Simulation summary

According to r2SCAN, LiBaF3 in Pm-3m, cubic has a bulk modulus K of 80 GPa. When LiBaF3 (Pm-3m) is measured, the bulk modulus is 75.9 GPa (powder, equation of state from high-pressure diffraction).
At the r2SCAN level, CrB-type YSi in Cmcm, orthorhombic shows a bulk modulus K of 93 GPa.
At the r2SCAN+rVV10 level, Tl3SiTe3 in P-1, triclinic shows a bulk modulus K of 21 GPa.
At the r2SCAN level, CoTa3S6 in P6_322, hexagonal shows a bulk modulus K of 91 GPa.
According to r2SCAN, Mn2Fe in I4/mmm, tetragonal has a bulk modulus K of 98 GPa.
At the r2SCAN level, NbFeB in P-62m, hexagonal shows a bulk modulus K of 238 GPa.
According to r2SCAN, Fe3Ir8 in C2/m has a bulk modulus K of 303 GPa.
According to r2SCAN, Mn13Ge2 in P-1 has a bulk modulus K of 80 GPa.
At the r2SCAN+rVV10 level, CaAgSb in P6_3/mmc, hexagonal shows a bulk modulus K of 54 GPa.
At the r2SCAN+rVV10 level, Mg2ZnTe3 in Cc, monoclinic shows a bulk modulus K of 42 GPa.
At the r2SCAN level, BaCr2As2 in I4/mmm shows a bulk modulus K of 55 GPa.
At the r2SCAN level, Ga2Zr5N3 in R-3m, rhombohedral shows a bulk modulus K of 170 GPa.
According to r2SCAN, Sc3P2 in Pnma has a bulk modulus K of 100 GPa.
According to r2SCAN, ZnRu2O6 in P321 has a bulk modulus K of 226 GPa.
At the r2SCAN level, ScInTe3 in Cmc21 shows a bulk modulus K of 19 GPa.
At the r2SCAN level, HfZr5N6 in P6_3/mcm, hexagonal shows a bulk modulus K of 260 GPa.
According to r2SCAN+U, CuPtF6 in P-1, triclinic has a bulk modulus K of 46 GPa.
At the r2SCAN level, MgMnGe in P4/nmm, tetragonal shows a bulk modulus K of 68 GPa.
At the r2SCAN+U level, HfTiO4 in P-1, triclinic shows a bulk modulus K of 188 GPa. Experiment gives HfTiO4 (columbite-type (alpha-PbO2), disordered cations, Pbcn) a bulk modulus of 147 GPa (ceramic, 300 K, high-pressure x-ray diffraction).
According to r2SCAN+rVV10, Sc2Se2S in Fddd has a bulk modulus K of 58 GPa.
At the r2SCAN+rVV10 level, BaCaSi in Pnma, orthorhombic shows a bulk modulus K of 34 GPa.
According to r2SCAN, Er2CoAl3 in P6_3/mmc, hexagonal has a bulk modulus K of 92 GPa.
According to r2SCAN, scheelite-type AgTcO4 in I41/a has a bulk modulus K of 50 GPa.
At the r2SCAN+U level, MgNiGe2O6 in R3, rhombohedral shows a bulk modulus K of 202 GPa.
According to r2SCAN, Na3BeH5 in I4/mcm, tetragonal has a bulk modulus K of 28 GPa.
At the r2SCAN level, DyScSb in P4/nmm, tetragonal shows a bulk modulus K of 75 GPa.
According to r2SCAN, Hf3FeCo8 in R3m, rhombohedral has a bulk modulus K of 184 GPa.
At the r2SCAN level, NdFeAl4 in Pmma shows a bulk modulus K of 88 GPa.
At the r2SCAN level, stannite CuZn2GaSe4 shows a bulk modulus K of 67 GPa.
According to r2SCAN+U, LiV4O5F7 in P1, triclinic has a bulk modulus K of 61 GPa.
At the r2SCAN+rVV10 level, Sr3(AsO4)2 in R-3m shows a bulk modulus K of 97 GPa.
According to r2SCAN, As2Te2Se in P2_1/c, monoclinic has a bulk modulus K of 15 GPa.